Q: What does HSE06 hybrid DFT give for ordered Mg<sub>3</sub>Ga<sub>0.5</sub>Al<sub>0.5</sub> (space group P4/mmm, #123)?
A: The average volume per atom is 20.7 Å³/atom.

Q: What does r2SCAN meta-GGA give for Pt<sub>3</sub>Ir<sub>2</sub>Co<sub>5</sub> (space group P3m1, #156) ((0001) biaxial strain, ε = +0.75%) (remark: doubtful)?
A: The strain energy is 2.120 meV per atom.

Task: estimate the PBEsol+SOC result for cobalt sesquioxide (Co<sub>2</sub>O<sub>3</sub>) (space group Ia-3, #206).
Answer: calculated E<sub>g</sub> (direct) 0.276 eV

Q: What does PET-OMat-S (machine-learned potential) give for Mg<sub>6</sub>S<sub>3</sub>SeTe<sub>2</sub> (space group Cm, #8)?
A: The formation energy from the elements is -1.17 eV atom⁻¹.

Task: estimate the DFT (PBEsol) result for MnPd<sub>2</sub>Co<sub>3</sub> (space group C2/m, #12).
Answer: lowest zone-center optical phonon frequency (negative if imaginary) 104.5 1/cm

Task: estimate the r2SCAN meta-GGA result for Zr<sub>2</sub>CoNi<sub>3</sub>Ge<sub>3</sub> (space group Amm2, #38) ((001) biaxial strain, ε = -1%).
Answer: density of states within about 0.2 eV of the Fermi energy 0.595 states/eV per atom, strain energy 3.092 meV per atom and mean in-plane stress (negative in compression) -3.619 GPa

Task: estimate the DFT (PBEsol) result for VMoF<sub>6</sub> (space group P4/mmm, #123) (P4/mmm ordering, 67% unlike pairs) (remark: doubtful).
Answer: density of states within about 0.4 eV of the Fermi energy 0.434 states/eV per atom, degree of spin polarisation around E<sub>F</sub> 95.60 %, largest atomic spin magnetic moment 2.231 μ_B and energy difference ΔE with respect to the Fm-3m ordered configuration 10.90 meV per atom

Task: estimate the rev-vdW-DF2 result for GeAs<sub>4</sub>S<sub>7</sub> (space group P-3m1, #164).
Answer: CBM effective mass 0.24 m_0

Q: What does MACE-MPA-0 (machine-learned potential) give for YMnNiP2 (space group I-4m2)?
A: The average volume per atom is 14.2 Å³/atom.

Task: estimate the r2SCAN meta-GGA result for BaNbP<sub>2</sub>O<sub>8</sub> (space group P-3m1, #164) (sheared by +1.12% between the [0001] and [1-100] axes) (remark: doubtful: a missing or small moment may come from starting with too little spin, or none).
Answer: density of states within about 0.4 eV of the Fermi energy 0.383 states/eV per atom

Q: What does r2SCAN meta-GGA give for ordered In<sub>0.25</sub>Ga<sub>0.375</sub>Al<sub>0.375</sub>N (space group P3m1, #156)?
A: The average volume per atom is 12.0 Å³/atom.

Q: What does DFT (PBEsol) give for Hf<sub>2</sub>CoRh (space group P4/mmm, #123)?
A: The formation energy from the elements is -0.63 eV atom⁻¹.

Measurements on AgInTe2 (I-42d) find a formation enthalpy of -115 kJ/mol (at 298 K, by electromotive force measurements).
Task: estimate the DFT-LDA result for silver indium ditelluride (AgInTe<sub>2</sub>) (space group Pca2<sub>1</sub>, #29).
Answer: formation energy from the elements -0.10 eV atom⁻¹

Q: What does DFT (PBEsol) give for Sc2PdGa2 (space group Amm2)?
A: The formation energy from the elements is -0.74 eV atom⁻¹.

Experiment gives V3Sn (Pm-3n) a band gap of 0 eV (A15, a metal, no gap).
Q: What does v2-sregTM give for A15 V<sub>3</sub>Sn?
A: The calculated energy gap is 0.00 eV.

Q: What does mBEEF give for MoNbC<sub>2</sub> (space group P-6m2, #187) (under 5 GPa)?
A: The average volume per atom is 10.3 Å³/atom.

Task: estimate the MACE-MPA-0 (machine-learned potential) result for Al<sub>5</sub>B<sub>2</sub>P<sub>2</sub>As<sub>5</sub> (space group R3m, #160) ((0001) biaxial strain, ε = +2%).
Answer: average volume per atom 20.5 Å³/atom

Task: estimate the DFT (PBEsol) result for ordered Sn<sub>0.25</sub>Si<sub>0.75</sub>O<sub>2</sub> (space group Immm, #71) (uniaxial [100] strain of -0.75%).
Answer: CBM effective mass 0.35 m_0

When NiSi (Pnma) is measured, the Debye temperature is 497 K (single crystal, calorimetric, T^3 term of the low-temperature specific heat).
Task: estimate the CHGNet 0.3.0 (machine-learned potential) result for NiSi (space group P4/mmm).
Answer: single-crystal elastic constant C44 47.82 GPa, ν<sub>H</sub> 0.389, longitudinal sound velocity v<sub>l</sub> (polycrystalline) 5.942 km s⁻¹, transverse wave speed c<sub>T</sub> in a polycrystalline solid 2.532 km s⁻¹ and Debye temperature from elastic constants 381.5 K

Q: What does M06-HF give for wolframite-type scandium orthotantalate (+2.4% strain along [010], no Poisson relaxation)?
A: The calculated energy gap is 12.75 eV.

Q: What does SOGGA11 give for Cd4GeSiO8 (space group P2/m) (remark: doubtful)?
A: The hole conductivity effective mass (directional harmonic mean) is 2.875 m_0.

Q: What does rMGGAC give for NbCrSe<sub>5</sub> (space group P2<sub>1</sub>/m, #11)?
A: The net spin moment is 0.41 μB/atom.

Task: estimate the rev-vdW-DF2 result for SbAs5S3Se6 (space group Cm).
Answer: calculated E<sub>g</sub> (direct) 0.236 eV

Task: estimate the LDA+SOC result for ordered In<sub>0.5</sub>Al<sub>0.5</sub>P<sub>0.5</sub>As<sub>0.5</sub> (space group P3m1, #156).
Answer: calculated E<sub>g</sub> (direct) 0.519 eV